First-principles data

DD-RSH-CAM predicts that anatase-type zirconia (under an applied pressure of 4 GPa) has a calculated minimum direct band gap of 7.227 eV. Experiment gives ZrO2 (monoclinic, P21/c) at ambient pressure a smallest direct gap of 5.3 eV (electron energy loss spectroscopy).
vdW-DF-cx gives monoclinic ordered PbS$_{0.25}$Se$_{0.5}$Te$_{0.25}$ (P2/m) (+1.6% biaxial (001) strain at constant perpendicular cell length) a calculated minimum direct band gap of 0.289 eV.